Simulation summary

Substitutional selenium on the nitrogen site (SeN) (6-fold site) in LaTaN2O [Fmmm] (1 out of 12) was studied in PBE, where its computed width of the largest electronic gap close to E_F equals 0.528 eV and its computed gap between the highest occupied and lowest unoccupied levels equals 0.000 eV. In experiments on undoped LaTaN2O (phase not stated), the optical gap is 2.0 eV (powder, diffuse reflectance onset).
Within PBEsol, substitutional chlorine on the oxygen site (ClO) (site 1 of 2) in Cs3TaO8 [I-42m] (1 out of 16) is found to have a computed width of the largest electronic gap close to E_F of 2.141 eV and a computed gap between the highest occupied and lowest unoccupied levels of 0.431 eV.
Substitutional copper on the manganese site (CuMn) in Mg3MnTe4 [P-4m2] (1 out of 4) was studied in PBEsol, where its computed width of the largest electronic gap close to E_F equals 1.240 eV and its computed gap between the highest occupied and lowest unoccupied levels equals 0.000 eV.
Within PBE, rock-salt silver bromide is found to have a computed width of the largest electronic gap close to E_F of 0.662 eV and a computed gap between the highest occupied and lowest unoccupied levels of 0.662 eV. As measured, it has a band gap of 2.5 eV (powder, UV-vis diffuse reflectance).
Within HSE06, a neutral gallium antisite on the aluminum site (GaAl) (site 2 of 2) in In3GaAl2N6 [P1] (24-atom simulation cell) is found to have a computed width of the largest electronic gap close to E_F of 1.985 eV and a computed gap between the highest occupied and lowest unoccupied levels of 1.985 eV.
Within HSE06, W2SSe3 [P3m1] is found to have a computed width of the largest electronic gap close to E_F of 1.492 eV and a computed gap between the highest occupied and lowest unoccupied levels of 1.492 eV.
A neutral oxygen-site vacancy (VO) (site 2 of 4) in LuScSi2O7 [C2] (33-atom simulation cell) was studied in LAK, where its computed width of the largest electronic gap close to E_F equals 3.445 eV and its computed gap between the highest occupied and lowest unoccupied levels equals 3.445 eV.
SiO2 [I-4m2] was studied in LDA, where its computed width of the largest electronic gap close to E_F equals 6.439 eV and its computed gap between the highest occupied and lowest unoccupied levels equals 6.439 eV. In the lab, SiO2 (amorphous, fused silica) shows a band gap of 9.0 eV (298 K).
Within HSE06, ZrSn3S4Se4 [P3m1] is found to have a computed width of the largest electronic gap close to E_F of 0.837 eV and a computed gap between the highest occupied and lowest unoccupied levels of 0.837 eV.
Within LDA, substitutional phosphorus on the oxygen site (PO) in zinc oxide (1 out of 18) is found to have a computed width of the largest electronic gap close to E_F of 0.220 eV and a computed gap between the highest occupied and lowest unoccupied levels of 0.000 eV. When undoped ZnO (hexagonal, P63mc) is measured, the band gap is 3.3 eV.
Within r2SCAN, magnesium titanate [C2/m] is found to have a computed width of the largest electronic gap close to E_F of 3.215 eV and a computed gap between the highest occupied and lowest unoccupied levels of 3.215 eV. Experiment gives MgTiO3 (R-3) a band gap of 3.7 eV (298 K).
Ge3Si5 [Pm] was studied in revPBE, where its computed width of the largest electronic gap close to E_F equals 0.459 eV and its computed gap between the highest occupied and lowest unoccupied levels equals 0.459 eV.
A neutral phosphorus antisite on the aluminum site (PAl) in zinc-blende aluminum phosphide (32-atom simulation cell) was studied in PBEsol, where its computed width of the largest electronic gap close to E_F equals 0.917 eV and its computed gap between the highest occupied and lowest unoccupied levels equals 0.023 eV. Experimentally, undoped AlP (F-43m) has a band gap of 2.45 eV (300 K, indirect).
Within PBEsol, silicon [I4_1/amd] (+1% biaxial strain in the (001) plane) is found to have a computed width of the largest electronic gap close to E_F of 0.301 eV and a computed gap between the highest occupied and lowest unoccupied levels of 0.301 eV. In the lab, unstrained Si (Fd-3m) shows a band gap of 1.11 eV (300 K).
Within HSE06@PBE, MgZnO2 [P3m1] (under -1.5% of biaxial strain in the (0001) plane) is found to have a computed width of the largest electronic gap close to E_F of 3.600 eV and a computed gap between the highest occupied and lowest unoccupied levels of 3.600 eV. When Mg0.5Zn0.5O (alloy) is measured, the band gap is 4.5 eV (film).
In substituting for Mg in wurtzite MgTe [P63mc] (1 in 18) was studied in HSE06, where its computed width of the largest electronic gap close to E_F equals 1.641 eV, its computed gap between the highest occupied and lowest unoccupied levels equals 0.267 eV and its maximum spin magnetic moment on a single atom equals 0.246 Bohr magnetons. Experimentally, undoped MgTe (β, wurtzite, P63mc) has a band gap of 3.49 eV (direct).
HfTiSi2O8 [Cmmm] was studied in PBE0, where its computed width of the largest electronic gap close to E_F equals 3.673 eV and its computed gap between the highest occupied and lowest unoccupied levels equals 3.673 eV.
A selenium substitutional (SeS) in sulfur [P3_121] (1 out of 27) was studied in PBE, where its computed width of the largest electronic gap close to E_F equals 2.405 eV and its computed gap between the highest occupied and lowest unoccupied levels equals 2.405 eV. As measured, undoped S (Fddd) has a band gap of 2.65 eV (298 K).
Within r2SCAN, Al5PAs4 [R3m] is found to have a computed width of the largest electronic gap close to E_F of 1.739 eV and a computed gap between the highest occupied and lowest unoccupied levels of 1.739 eV.
Within PBE, BaMg2Bi2 [P-3m1] is found to have a computed width of the largest electronic gap close to E_F of 0.664 eV and a computed gap between the highest occupied and lowest unoccupied levels of 0.664 eV.
Neutral fluorine at an interstitial site (F_i) in YSc4InN6 [C2] (36-atom simulation cell) was studied in r2SCAN, where its computed width of the largest electronic gap close to E_F equals 1.408 eV and its computed gap between the highest occupied and lowest unoccupied levels equals 0.000 eV.
Substitutional niobium on the zirconium site (NbZr) in ZrSnS4 [P-3m1] (16.7% Nb substitution) was studied in PBE+D3(BJ) (remark: doubtful: the moment doesn't fit the electron count, so bands are partly filled on this k-mesh), where its computed width of the largest electronic gap close to E_F equals 0.490 eV and its computed gap between the highest occupied and lowest unoccupied levels equals 0.000 eV.
Within PBE, a neutral nitrogen-site vacancy (VN) (site 1 of 6) in Sc8InGaAl2N12 [P-1] (24-atom simulation cell) is found to have a computed width of the largest electronic gap close to E_F of 0.430 eV and a computed gap between the highest occupied and lowest unoccupied levels of 0.000 eV.
Bi2Sb2SeTe5 [P1] was studied in rev-vdW-DF2, where its computed width of the largest electronic gap close to E_F equals 0.226 eV and its computed gap between the highest occupied and lowest unoccupied levels equals 0.226 eV.